How well do first-principles methods describe C4H10N4O2 (P21/c)?

Volume: calculated: PET-MAD-S 1.6+D3(BJ) (machine-learned potential) 7.941 Å³/atom; r2SCAN+rVV10 7.74 Å³/atom; r2SCAN+D3(BJ) 7.808 Å³/atom; HSE06+D3 7.949 Å³/atom; rVV10 7.987 Å³/atom; r2SCAN+D3(BJ)-ATM 7.888 Å³/atom | expt.: 8.16 Å³/atom (173 K, diffraction)